Calculated properties

Compound & Symmetry & Theory & Remark & Result & lab value \\
\hline
trigonal barium sulfide Ba$_2$S & No. 164 & r²SCAN & - & largest atomic moment 0.06 μB; magnetisation 0.00 T; size of the spin polarisation at Fermi level 0.00 %; lead of parallel spins over the best other order -34 meV per magnetic atom & - \\
GeIr2O6 & P42/mnm & r²SCAN & - & largest atomic moment 0.19 μB; magnetisation 0.00 T; lead of parallel spins over the best other order -9 meV per magnetic atom & - \\
orthorhombic ordered Cs$_{0.5}$Rb$_{0.5}$MnZnAs$_2$ & No. 21 & r²SCAN & - & largest atomic moment 3.89 μB; magnetisation 0.37 T; size of the spin polarisation at Fermi level 100 %; lead of parallel spins over the best other order 27.4 meV per magnetic atom & - \\
cubic lithium cobalt oxide LiCo$_4$O$_8$ & No. 216 & r²SCAN & - & largest atomic moment 0.49 μB; magnetisation 0.28 T; size of the spin polarisation at Fermi level 100 %; lead of parallel spins over the best other order 17.2 meV per magnetic atom & - \\
orthorhombic Cr$_2$GeO$_6$ & No. 31 & r²SCAN & the magnetic order is undecided & largest atomic moment 1.85 μB; magnetisation 0.55 T; size of the spin polarisation at Fermi level 100 %; lead of parallel spins over the best other order 0.0 meV per magnetic atom & - \\
tetragonal ThMn$_2$B$_2$C & No. 139 & r²SCAN & - & largest atomic moment 3.20 μB; magnetisation 0.00 T; size of the spin polarisation at Fermi level 0.00 %; lead of parallel spins over the best other order -178 meV per magnetic atom & - \\
trigonal magnesium manganese oxide MgMn$_2$O$_3$ & No. 164 & r2SCAN+U & - & largest atomic moment 4.24 μB; magnetisation 0.00 T; lead of parallel spins over the best other order -59 meV per magnetic atom & - \\
monoclinic Gd$_2$Mo$_3$O$_{12}$ & - & HSE & the magnetic order is undecided & largest atomic moment 6.90 μB; magnetisation 0.00 T; lead of parallel spins over the best other order 0.0 meV per magnetic atom & - \\
trigonal Ni(IO$_3$)$_2$ & No. 143 & r2SCAN+U & - & largest atomic moment 1.72 μB; magnetisation 0.00 T; lead of parallel spins over the best other order -1 meV per magnetic atom & - \\
monoclinic K$_2$V(PO$_4$)$_2$ & No. 12 & r2SCAN+U & the magnetic order is undecided & largest atomic moment 0.84 μB; magnetisation 0.06 T; lead of parallel spins over the best other order 0.0 meV per magnetic atom & - \\
triclinic Mo$_3$(P$_2$O$_7$)$_2$ & No. 2 & r²SCAN & - & largest atomic moment 2.45 μB; magnetisation 0.00 T; lead of parallel spins over the best other order -8 meV per magnetic atom & - \\
rhombohedral LiNdCo$_{26}$Ni$_{14}$InAl$_3$B$_{12}$ & No. 160 & r²SCAN & 4f moments left out & largest atomic moment 1.60 μB; magnetisation 0.78 T; size of the spin polarisation at Fermi level 37 %; lead of parallel spins over the best other order 11 meV per magnetic atom & - \\
triclinic GdAg$_7$NbV$_7$O$_8$F$_{32}$ & No. 1 & r2SCANh & the magnetic order is undecided & largest atomic moment 6.87 μB; magnetisation 0.14 T; lead of parallel spins over the best other order 0.0 meV per magnetic atom & - \\
B20 FeGe & - & r²SCAN & - & largest atomic moment 2.26 μB; magnetisation 0.00 T; size of the spin polarisation at Fermi level 0.00 %; lead of parallel spins over the best other order -16 meV per magnetic atom & ordered moment = 1 μB (for Fe), saturation moment per atom = 0.5 μB (B20, bulk, field-saturated helimagnet) \\
tetragonal copper beryllium oxide Cu$_2$Be$_3$O$_5$ & No. 119 & r2SCAN+U & - & largest atomic moment 0.64 μB; lead of parallel spins over the best other order -15 meV per magnetic atom & - \\
BaMnP2O7 & P-1 & r2SCAN+U & - & largest atomic moment 4.19 μB; magnetisation 0.00 T; lead of parallel spins over the best other order -3 meV per magnetic atom & - \\